orthorhombic TaPtSi in Cmcm by PBEsol => cell volume per atom 15.1 Å3/atom
orthorhombic Ba4CuAuSi6 in Fmm2 by PBEsol => formation energy from the elements -0.55 eV atom⁻¹
tetragonal NaLi2CrO4 in I-42m, 2.5 GPa by HSE06 => magnetization M 0.12 μB per atom
trigonal Ta2ReS4Se2 in P3m1 by BEEF-vdW (remark: doubtful: the cell isn't fully relaxed) => average DOS within approximately ±0.2 eV of the Fermi level 0.823 states/eV per atom, highest spin magnetic moment among all atomic sites 0.000 Bohr magnetons
orthorhombic TiFe5Co3 in Imm2 by SevenNet-l3i5 (machine-learned potential) (remark: without LO-TO splitting) => highest phonon wavenumber at q = 0 (without LO–TO splitting) 326 cm^-1
ordered PtS0.5Se1.5, 2D sheet, in the unit cell of Ge2SSe3 by r2SCAN (remark: doubtful) => E_vac − E_CBM 4.54 eV
monoclinic VAu4 in C2/m, +2% equibiaxial strain in (100) by r2SCAN => magnetization M 0.00 μB per atom [experiment: unstrained VAu4 (I4/m): saturation moment per atom = 0.2 μB (approximate, one of several experimental values)]
ScBN2 in C2/m by LDA => average DOS within approximately ±0.2 eV of the Fermi level 0.120 states/eV per atom
monoclinic ZrTi2PdNi3P4 in Pm, +1.5% equibiaxial strain in (001) by CHGNet 0.3.0 (machine-learned potential) => E_strain 2.257 meV/atom, mean biaxial stress (tension positive) 1.696 GPa
orthorhombic VRh in Cmmm, ε_[010] = -1.5%, uniaxial by PBEsol => average DOS within approximately ±0.2 eV of the Fermi level 0.849 states/eV per atom, average v_F 2.756 10⁵ m/s, E_strain 2.269 meV/atom, σ (uniaxial, tension positive) -3.454 GPa
monoclinic CuBi2S3F in P21/m, ε_[010] = +1%, uniaxial by PBEsol (remark: doubtful: the cells may differ in a second way, such as a distortion that only some of them made, so their differences needn't come from the stated change) => σ (uniaxial, tension positive) -0.251 GPa
orthorhombic Sc3GaO in Pmmm by BEEF-vdW => average DOS within approximately ±0.2 eV of the Fermi level 0.561 states/eV per atom
orthorhombic ordered AuIn0.25Ga0.25Al0.5S2 in Amm2 by mBJ => median photon energy of the optical transitions 6.247 eV
Mg2Au10AlGa in P-4m2 by PBEsol => cell volume per atom 17.8 Å3/atom
monoclinic Sr2GaP2O8F2 in P21/c, ε_biax = +1.5% in the (001) plane, all other strains zero by r2SCAN => lowest ω_opt(Γ) (< 0 if imaginary) 57.95 cm^-1
gray As in R-3m, -1% uniaxial strain along [1-100] by r²SCAN+D3(BJ) (remark: without LO-TO splitting) => highest phonon wavenumber at q = 0 (without LO–TO splitting) 264 cm^-1 [experiment: unstrained As (R-3m): highest zone-centre phonon = 255.7 cm⁻¹ (single crystal, Raman scattering at room temperature)]
monoclinic VRe in P21/m, strained +4.5% in shear between [010] and [100] by PBEsol => average DOS within approximately ±0.2 eV of the Fermi level 0.604 states/eV per atom, average v_F 5.220 10⁵ m/s, E_strain 12.93 meV/atom, σ_shear 6.742 GPa
monoclinic C16F8I2 in P21/c, 4 GPa by r²SCAN+D3(BJ)-ATM => directionally averaged hole effective mass (harmonic mean) 2.036 m_e
monoclinic C18H8N4O2 in P21/c, 4 GPa by r²SCAN+D3(BJ) (remark: without LO-TO splitting) => highest phonon wavenumber at q = 0 (without LO–TO splitting) 3258 cm^-1
monoclinic ordered PbMg0.5Zn0.5Se2 in Pm by PBEsol => effective mass of electrons 0.51 m_e
orthorhombic CoB in Pnma, +0.75% equibiaxial strain in (100) by r2SCAN => cell volume per atom 7.6 Å3/atom [experiment: unstrained CoB (Pnma): volume = 7.86 Å³/atom (diffraction)]
KBaMo6S6 in P-6 by PET-OMAD-S (machine-learned potential) => c44 16.95 GPa, Poisson's ratio (Hill) 0.278, polycrystalline longitudinal sound velocity 3.780 km s⁻¹, S-wave velocity of the polycrystalline material 2.097 km s⁻¹, θ_D^el 255.0 K
tetragonal IrPd2 in I4/mmm, 12 GPa by revTPSS => cell volume per atom 13.8 Å3/atom
tetragonal Ag5Au2 in I4/mmm, -1% equibiaxial strain in (100) by LDA (remark: doubtful: the k-mesh, or the interpolation on it, may be too coarse) => average DOS within approximately ±0.2 eV of the Fermi level 0.238 states/eV per atom